Crystal; Space group; Case; Method; Remark; Result; observed
CaAg₂ZnF₈; C2/m, No. 12; neutral Cu interstitial (Cuᵢ), 24-atom cell; HISS; -; "net spin moment of the cell 3 μB; largest spin moment on one atom 0.847 μB"; -
CoPd₈; I4/mmm, No. 139; neutral Pd-site vacancy (V(Pd)) (next to 1 Co and 11 Pd), 27-atom cell; r2SCAN+rVV10; doubtful; net spin moment of the cell 13.47 μB; -
Ca7Pd2Au2; Imm2; -; GAM; doubtful: it includes the strain energy of another functional's geometry; energy of formation -0.37 eV/atom; -
Zr₂TiGe₂; P4/mbm, No. 127; -; r2SCAN; -; density of states within about 0.2 eV of the Fermi level 0.896 states/eV per atom; -
InCoSb; F4̄3m, No. 216; neutral In on the Co site (In(Co)), 24-atom cell, from the pure elements; MS0; doubtful: it includes the strain energy of another functional's geometry; defect formation energy 1.11 eV; -
Ti₅In₂Sb; I4/mmm, No. 139; -; PBEsol; -; bulk modulus 119 GPa; -
KNaLaNbO₅; P4/nmm, No. 129; Ge-for-Nb substitution (Ge(Nb)), 1 in 4; PBEsol; -; "net spin moment of the cell 1 μB; largest spin moment on one atom 0.202 μB"; -
Pd₂Au₂Ag₃ (100) surface; C2/m, No. 12; 8.8 Å film; HISS; doubtful; work function 4.43 eV; -
GaAlNAs; P222₁, No. 17; -; PBEsol; -; lowest optical phonon at the zone centre (negative if imaginary) 90.75 cm⁻¹; -
Sn₄Bi₂P; R3̄m, No. 166; neutral interstitial Sn (Snᵢ), 28-atom cell; LDA; -; density of states within about 0.4 eV of the Fermi level 0.418 states/eV per atom; -
Pd2Ni3GeSi3; Amm2; (010) surface, 21.5 Å film; HSE06; -; calculated band gap 0.00 eV; -
Ba₃Sc₂Bi₄; C2/m, No. 12; neutral Bi-site vacancy (V(Bi)) (6-fold site), 27-atom cell, from the pure elements; PBEsol; -; defect formation energy 1.91 eV; -
CaScAuTe₃ (110) surface; P2₁/m, No. 11; 10.9 Å film; r2SCAN; doubtful: it includes the strain energy of another functional's geometry; surface energy 0.44 J/m2; -
CoAgCu₄; P4mm, No. 99; -; EAM (force field); -; bulk modulus 117 GPa; -
ZnGeO3; Pnma; B substituting for Zn, 1 in 8; r2SCAN; -; substitution energy 1.26 eV; -
ordered Ba₀.₁₂₅Ca₀.₈₇₅Pb₂; Pm, No. 6; -; PET-MAD-S 1.6 (machine-learned potential); -; "shear modulus (Hill average) 8.97 GPa; Young's modulus (Hill average) 24.74 GPa; highest zone-centre vibration of the computed cell 169.6 cm⁻¹; Poisson's ratio (Hill average) 0.379; longitudinal speed of sound in a polycrystal 2.376 km/s; transverse speed of sound in a polycrystal 1.049 km/s"; -
Ga₂Sn₂Bi; I4/mmm, No. 139; -; LDA; -; density of states within about 0.2 eV of the Fermi level 0.583 states/eV per atom; -
ordered Ge₀.₂₅Si₀.₇₅ (001) surface; Pmmn, No. 59; 16.4 Å film, hydrogen-capped; HSE06; -; "distance between the film's outermost nuclei other than H 15.04 Å; shortest distance between two atoms other than H 2.344 Å"; -
Mg₂AgGaS₄; I4̄2m, No. 121; -; LAK; doubtful: it includes the strain energy of another functional's geometry; energy of formation -1.23 eV/atom; -
BaPdSn₃ (100) surface; I4mm, No. 107; 9.8 Å film; r2SCAN+SOC; -; work function 3.76 eV; -
Hf6RuGa2; P-62m; -; PBEsol; -; density of states within about 0.4 eV of the Fermi level 0.939 states/eV per atom; -
stannite Cu2CdGeSe4; I-42m; Zn substituting for Cu, 1 in 8; PBEsol; -; substitution energy -0.17 eV; -
NiAgSe₃; -; (010) surface slab, about 12 Å thick (on the ordered crystal's own axes), with S for the outermost Se; PBEsol; -; "density of states within about 0.2 eV of the Fermi level 0.651 states/eV per atom; spin polarisation near the Fermi level 0.28 %; largest spin moment on one atom 0.182 μB"; -
Zr5Ga2C3; C2/m; Zn substituting for Ga, 1 in 6; PBEsol; doubtful: it relaxed to a cell whose proportions differ from the given one's by over 8%; density of states within about 0.4 eV of the Fermi level 0.394 states/eV per atom; -
ScV₄Al₈; I4/mmm, No. 139; neutral vanadium-site vacancy (v(V)), 26-atom cell; WC; -; density of states within about 0.4 eV of the Fermi level 0.779 states/eV per atom; -
Pb₃CdSnTe₅; Cm, No. 8; In-for-Pb substitution (In(Pb)) (site 2 of 3), 1 in 9; HSE06; -; substitution energy 0.45 eV; -
Pd₄CuIn; C2/m, No. 12; Zn-for-Pd substitution (Zn(Pd)) (next to 2 Cu, 3 In and 7 Pd), 1 in 24; r2SCAN; -; density of states within about 0.4 eV of the Fermi level 0.412 states/eV per atom; -
ZrS2; P21/m; (100) surface, 19.2 Å film; optB88-vdW; -; calculated band gap 1.13 eV; bulk ZrS2 (1T, P-3m1): band gap 1.7 eV
Ti₅In; Amm2, No. 38; -; TASK; -; density of states within about 0.2 eV of the Fermi level 0.984 states/eV per atom; -
rutile-type IrO₂; -; Cu-for-Ir substitution (Cu(Ir)), 1 in 16; N12; -; "density of states within about 0.4 eV of the Fermi level 0.574 states/eV per atom; net spin moment of the cell 0.025 μB; largest spin moment on one atom 0.009 μB"; -
La₄YAu₅; P4/mmm, No. 123; -; PBEsol; -; lowest optical phonon at the zone centre (negative if imaginary) 22.84 cm⁻¹; -
MoAl₅; P6₃22, No. 182; Be-for-Al substitution (Be(Al)) (site 1 of 3), 1 in 40; HSE06; -; substitution energy 0.88 eV; -